| Formula | Space group | System | Method | Remark | Result | lab value |
|---|---|---|---|---|---|---|
| GaS | - | neutral Ga vacancy in a sheet, 36-atom cell | r2SCAN+rVV10 | doubtful | workfunction 6.5 eV | - |
| tetragonal CuSn₅O₆ | P4mm | substitutional gallium impurity at the tin site (Ga_Sn) (site 3 of 5), 10% Ga | LDA | - | DOS near E_F (about ±0.4 eV) 0.175 states/eV per atom | - |
| monoclinic Ru₂GeSi | P2₁ | - | HSE06 | doubtful: the step to a band edge, which was taken from another method's bands, may not hold here | calculated band-gap energy 0.5 eV | RuSi0.5Ge0.5 (alloy, P213): band gap = 0.2 eV (electrical transport) |
| W2MoTe3SSe2 | - | sheet | WC | doubtful | ionization potential 4.9 eV | - |
| monoclinic MoReSe₄ | Cm | - | LDA | doubtful: it includes the strain energy of another functional's geometry | ΔE_f -0.4 eV/atom | - |
| AlCu | P4/mmm | - | PBE+D3(BJ) | - | mean atomic volume 13 Å³/atom | AlCu (C2/m): volume = 14.03 Å³/atom (diffraction) |
| ZnSiAsSb | - | (112̄0) surface slab, about 8 Å thick (on the ordered crystal's own axes), with P for the outermost As | PBEsol | - | calculated band-gap energy 0.4 eV | - |
| trigonal YScAlN₃ | P3m1 | neutral nitrogen monovacancy (V_N) (next to 3 Sc and 3 Y), 24-atom cell | r2SCAN | - | calculated highest occupied to lowest unoccupied eigenvalue gap 0.000 eV | - |
| trigonal CSi₂ | P3̄m1 | (101̄0)-oriented surface, 8.3 Å film | PBEsol | - | DOS near E_F (about ±0.2 eV) 0.262 states/eV per atom | - |
| trigonal ZnGeN₂ (zinc germanium nitride) | P3m1 | neutral interstitial hydrogen (Hᵢ), 36-atom cell, from the pure elements | PET-OMat-S (machine-learned potential) | - | ΔE_f 0.3 eV | - |
| CuPt-ordered In₂PAs | - | (112̄0)-oriented surface, 4.2 Å film | SCAN | - | CBM depth below vacuum 3.5 eV | - |
| hexagonal rhenium diboride | - | (101̄0)-oriented surface, 5.0 Å film | MACE-MPA-0 (machine-learned potential) | - | surface energy per unit area 2.5 J/m2 | - |